Computed values

Crystal & Space group & System & Functional & Remark & Result & measured \\
\hline
ordered Cs0.5Rb0.5Cl & P4/mmm & - & r2SCAN meta-GGA & doubtful & hole conductivity effective mass (directional harmonic mean) 1.714 m0 & - \\
ordered Sn0.125Si0.875 & Amm2 & - & r2SCAN meta-GGA & - & V/N 21.7 Å³ per atom & - \\
Ca4Bi2O & I4/mmm & - & DFT-LDA & without LO-TO splitting & ω_max(Γ) 352 1/cm & - \\
chromium nitride & I4/mmm & (001)-plane biaxial strain: +1% & revPBE & doubtful & electronic DOS in a window of about ±0.4 eV centered on the Fermi energy 0.530 states/eV per atom & - \\
GeSi2O6 & C2 & - & DFT-LDA & - & computed electronic band gap 4.65 eV & - \\
cubic perovskite KNiF3 & Pm-3m & +2.4% uniaxial strain along [110] & GGA-PBE & - & crystal density 3.819 g/cm^3; ⟨dNN⟩ 2.192 Å; minimum first-shell coordination distance d_min of K 2.840 Å; first-shell K bond distance (max.) 2.936 Å; average Poisson strain -0.699 % & unstrained KNiF3 (perovskite, Pm-3m): density = 3.99 g/cm³ \\
CdCoBr4 & - & sheet, +2% biaxial strain in its plane & GGA-PBEsol & - & net spin moment 0.50 μB per atom & - \\
indium arsenide & P6_3mc & constrained to the InP lattice & GGA-PBE & - & bulk modulus B0 80 GPa & unstrained InAs (zincblende, F-43m): bulk modulus = 60 GPa \\
GaAl2B2N5 & R3m & -3.6% [0001] uniaxial strain & r2SCAN meta-GGA & - & computed electronic band gap 3.63 eV & - \\
LaScB2O6 & R-3 & +0.75% [11-20] uniaxial strain & r2SCAN meta-GGA & - & unit-cell parameter a 4.983 Å; cell parameter along the c axis 16.46 Å; crystal density 4.221 g/cm^3; ⟨dNN⟩ 1.561 Å; minimum first-shell coordination distance d_min of Sc 2.109 Å; first-shell Sc bond distance (max.) 2.119 Å & - \\
PdCo3 & R-3m & - & AM05 & doubtful: it includes the strain energy of another functional's geometry & formation enthalpy 0.12 eV per atom & - \\
ordered Ge0.125Si0.875C & P3m1 & - & GGA-PBE & - & unit-cell parameter a 3.114 Å; cell parameter along the c axis 20.39 Å; crystal density 3.543 g/cm^3; ⟨dNN⟩ 1.901 Å; minimum first-shell coordination distance d_min of C 1.883 Å; first-shell C bond distance (max.) 2.007 Å & - \\
CsAuCuCl3 & Ama2 & +1.6% [100] uniaxial strain & GGA-PBE & - & first-shell Cu bond distance (max.) 2.262 Å; average Poisson strain -0.326 % & - \\
aluminum tantalate & C2/m & (001)-plane biaxial strain: -1.2% & GGA-PBE & - & V/N 11.8 Å³ per atom & unstrained AlTaO4 (C2/m): volume = 11.73 Å³/atom (diffraction) \\
Ba3Zr2TiO9 & P4/mmm & -0.5% uniaxial strain along [110] & r2SCAN meta-GGA & - & unit-cell parameter a 4.144 Å; cell parameter along the c axis 12.38 Å; crystal density 6.139 g/cm^3; ⟨dNN⟩ 2.207 Å; minimum first-shell coordination distance d_min of Ba 2.843 Å; first-shell Ba bond distance (max.) 2.976 Å & - \\
CuS & F-43m & - & MACE-MPA-0 (machine-learned potential) & doubtful: it includes the strain energy of another functional's geometry & relative total energy (P63/mmc phase taken as zero) 18.90 meV per atom & - \\